Calculations on a sheet of Sb2Se2Te (two layers, turned 180°, Se over Te) with LDA yield a calculated bandgap of 0.25 eV. In experiments on GaP0.75As0.25 (alloy, F-43m), the band gap is 2.12 eV (300 K, indirect, single-crystal epitaxial film, optical measurement). With AM05, we obtain for ordered GaP0.75As0.25 (space group #38) a calculated bandgap of 1.22 eV. With HSE06, we obtain for a 2D sheet of WS2 (two monolayers in the same orientation, sulfur above sulfur) a calculated bandgap of 2.28 eV. With r²SCANh, we obtain for TiLi4S4 (space group #121) a calculated bandgap of 3.44 eV. With GW (G₀W₀@PBE), we obtain for AlBN2 (space group #156) a calculated bandgap of 5.60 eV. Calculations on NbTa2CN2 (space group #38) with PBEsol yield a calculated bandgap of 0.00 eV. Calculations on KNaTaNbO6 (space group R3) (1 + 1 superlattice) with RPBE yield a calculated bandgap of 2.36 eV. In experiments on NbYO4 (monoclinic fergusonite, C2/c), the band gap is 4.55 eV (powder, UV-vis diffuse reflectance). Calculations on NbYO4 (space group #4) with PBE0@PBE yield a calculated bandgap of 5.60 eV. Calculations on WVSeSTe2 (space group P3m1) (1 + 1 superlattice) with r2SCAN yield a calculated bandgap of 0.00 eV. With HSE06, we obtain for a sheet of Cd2PCl a calculated bandgap of 0.69 eV. With HSE06@PBE, we obtain for a 2D sheet of MoSe2 (bilayer, 180° twist, Se above a hollow site) a calculated bandgap of 1.78 eV. With LDA (VWN), we obtain for a sheet of WSSe (two layers, turned 180°, S over Se) a calculated bandgap of 1.08 eV.